Calculated properties

crystal	symmetry	system	method	remark	result	experimental value
GeS (germanium monosulfide)	R3m, rhombohedral	+1% uniaxial strain parallel to [0001]	DFT-PBE	-	mean atomic volume 21.2 Å^3/atom	unstrained GeS (Pnma): volume = 20.54 Å³/atom (diffraction)
NaLaHf2O6	I-42m, tetragonal	-	rev-vdW-DF2	-	electron effective mass m* 1.51 m0	-
AlBN2	Cm, monoclinic	(100) in-plane biaxial strain of -1.6%	DFT-PBEsol	without LO-TO splitting	highest-frequency Γ mode without LO–TO splitting 1154 cm-1	-
In (indium)	R-3m, rhombohedral	-	DFT-PBEsol	-	ρ_calc 7.540 g cm⁻³; mean nearest-neighbour distance 3.244 Å; unit-cell edge length a 3.348 Å; c-axis length 7.817 Å; In-site bond length averaged over the 6 nearest neighbours 3.244 Å	In (distorted fcc, I4/mmm): density = 7.3 g/cm³
Al3GaO6	Cm, monoclinic	(010) in-plane biaxial strain of +1.5%	DFT-PBEsol	-	computed bandgap 3.36 eV	Al3GaO6 (alloy, R-3c): band gap = 7.88 eV (film, XPS energy-loss onset)
CdSe (cadmium selenide)	-	two-dimensional crystal	DFT-PBEsol	without LO-TO splitting	highest-frequency Γ mode without LO–TO splitting 160 cm-1	-
HfN	P63/mmc	started as NiAs type	PET-MAD-S 1.6 (machine-learned potential)	-	energy per atom referenced to the P63/mmc structure 352.5 meV atom⁻¹	-
rock-salt lead sulphide	-	shear strain of +3.6% between the [001] and [110] directions	optB86b-vdW	-	elastic strain energy 2.042 meV atom⁻¹; shear stress component 0.692 GPa	-
1T-lithium vanadium disulfide	-	-	DFT-HSE06	not the ground state	maximum local spin moment 1.760 μB	-
Rb3BiSbCl9	P3m1, trigonal	-	PET-MAD-S 1.6 (machine-learned potential)	without LO-TO splitting	highest-frequency Γ mode without LO–TO splitting 304 cm-1	-
beta-iron monoboride	-	(001) in-plane biaxial strain of +2%	DFT-PBE	-	density of electronic states g(E) within roughly 0.2 eV on either side of the Fermi level 0.797 states/eV per atom; spin polarisation in the vicinity of the Fermi level -67.16 %; maximum local spin moment 1.285 μB; direction-averaged in-plane stress σip (positive for tension) 9.659 GPa	unstrained FeB (Pnma): ordered moment = 1.1 μB (for Fe, 4 K, magnetisation)
GaBNAs	P-6m2, hexagonal	-	DFT-PBEsol	-	electron effective mass m* 0.29 m0	-
YScAlN3	P3m1, trigonal	-	DFT-r2SCAN	-	compression modulus 205 GPa	-
NbWSe3S	-	two-dimensional crystal, in-plane εxx = εyy = +3.2%	DFT-PBEsol	-	density of electronic states g(E) within roughly 0.2 eV on either side of the Fermi level 0.509 states/eV per atom; elastic strain energy 25.36 meV atom⁻¹; mean in-plane stress (σxx + σyy)/2 (negative in compression) 3.942 N/m	-
BeTe	F-43m	-	DFT-PBEsol	-	computed smallest direct gap 3.588 eV	smallest direct gap = 4.2 eV
h-boron nitride	-	(0001) in-plane biaxial strain of -1.5%	r2SCAN+rVV10	-	unit-cell edge length a 2.464 Å; c-axis length 6.510 Å; ρ_calc 2.408 g cm⁻³; mean nearest-neighbour distance 1.422 Å; minimum first-shell coordination distance d_min of N 1.422 Å; maximum first-shell bond length around nitrogen 1.422 Å	unstrained BN (hexagonal (layered), P63/mmc): a = 2.504, c = 6.661 Å; unstrained BN (layered, graphite-like, P63/mmc): density = 2.25 g/cm³